We ran rVV10 on CuSnS3 (space group R-3) (-2.25% uniaxial strain along [0001]) and found that its cell volume per atom is 21 Å³/atom. When Nb2IrZn (space group P4/mmm, no. 123) is calculated with PBEsol, the cell volume per atom is 16 Å³/atom. We ran SevenNet-0 (machine-learned potential) on NbTi2CN2 (space group Amm2) and found that its cell volume per atom is 11 Å³/atom. When MgAgCu (space group P4/nmm, no. 129) is calculated with PBEsol (remark: doubtful: it relaxed to a cell whose proportions differ from the given one's by over 8%), the cell volume per atom is 15 Å³/atom. When A15 Ti3Au is calculated with PBEsol, the cell volume per atom is 16 Å³/atom. In experiments on it, the volume is 16.54 Å³/atom (diffraction). When ordered Mg0.2Zn0.8Se0.4Te0.6 (space group R3m, no. 160) is calculated with HSE06, the cell volume per atom is 27 Å³/atom. We ran r2SCAN-L on ordered In0.25Al0.75P0.5As0.5 (space group R3m, no. 160) (-1% biaxial strain in the (0001) plane) and found that its cell volume per atom is 23 Å³/atom. When SiC (space group I212121) (+1% biaxial strain in the (001) plane) is calculated with PBEsol, the cell volume per atom is 11 Å³/atom. In the lab, unstrained SiC (R3m) shows a volume of 10.35 Å³/atom (diffraction). When Cd5ZnS5Se (space group P3m1) is calculated with Stillinger-Weber (force field), the cell volume per atom is 24 Å³/atom. When NbGe2 (space group Fddd) is calculated with r2SCAN, the cell volume per atom is 16 Å³/atom. We ran HSEsol+SOC on Pt3Cd (space group Cmmm) and found that its cell volume per atom is 15 Å³/atom. When yttrium oxyselenide (space group P-3m1, no. 164) (+2.4% biaxial strain in the (0001) plane) is calculated with LDA, the cell volume per atom is 17 Å³/atom.